| Compound | Space group | Case | Theory | Formation energy [eV per atom] | measured |
|---|---|---|---|---|---|
| Nb6InMg | Pm-3 | 1:1 superlattice | PBEsol | 0.13 | - |
| β-strontium disilicide | I41/amd | - | r2SCAN | -0.41 | formation enthalpy -120.9 kJ/mol (298 K, Knudsen effusion mass spectrometry and weight loss) |